First-principles data

## NiPt (P-6m2, No. 187)
DFT (r2SCAN) results
magnetic moment per atom: 0.6 μ_B/atom
experiment: Ni0.5Pt0.5 (alloy, Fm-3m): saturation moment per atom = 0.22 μB (average moment per atom)

## As₄AlGaN₃P₃ (P3m1, No. 156)
PET-OMat-S (machine-learned potential) results
remark: doubtful: it relaxed to a cell whose proportions differ from the given one's by over 8%
ΔEf: 0.2 eV atom⁻¹

## Mo4S5Se3 (Pm), Pm order with 50% unlike pairs
GFN1-xTB (tight binding) results
remark: doubtful: it relaxed to a cell whose proportions differ from the given one's by over 8%
atomic volume: 19 Å³ per atom

## Hf₂ZrTaO₈ (Pmm2, No. 25), -0.5% (001) biaxial strain
DFT-PBE results
E(ε) − E(0): 1.130 meV/atom
average in-plane normal stress (+ tensile, − compressive): -2.864 GPa

## Ga₂AlNSb₂ (I-4m2, No. 119), -2% (110) biaxial strain
PET-MAD-S 1.6 (machine-learned potential) results
atomic volume: 22 Å³ per atom

## HfNiGeSi (Pmn21), -2.4% biaxial strain in the (010) plane
DFT-PBEsol results
atomic volume: 14 Å³ per atom

## GaAl₇As₈ (C2/m, No. 12), -1.5% [100] uniaxial strain
DFT-PBEsol results
lattice constant a: 11.72 Å
cell length b: 7.549 Å
unit-cell edge length c: 6.531 Å
calculated density: 4.932 g/cc
average nearest-neighbor distance ⟨dNN⟩: 2.616 Å
shortest center-to-vertex distance in the Al coordination polyhedron: 2.607 Å

## FeSi-type RuSi, -0.75% (110) biaxial strain
PBE0@PBE results
remark: doubtful: the step to a band edge, which was taken from another method's bands, may not hold here
calculated direct band gap: 1.044 eV
experiment: unstrained RuSi (P213): band gap = 0.26 eV (electrical transport)

## TiCrN₂ (Fd-3m, No. 227)
DFT-PBEsol results
calculated density: 5.966 g/cc
average nearest-neighbor distance ⟨dNN⟩: 2.062 Å
lattice constant a: 8.289 Å

## Ag₂ZnSiSe₄ (P-3m1, No. 164)
PBE+D3(BJ) results
electronic density of states near the Fermi level (within about 0.2 eV): 0.420 states/eV per atom

## MoCr3O8 (Cmmm), at 3 GPa
DFT-PBE results
calculated energy band gap: 0.0 eV

## Cu3Al (P4/mmm), -4.5% uniaxial strain along [001], other dimensions held
EAM (force field) results
remark: without LO-TO splitting
highest-frequency Γ mode without LO–TO splitting: 330 cm^-1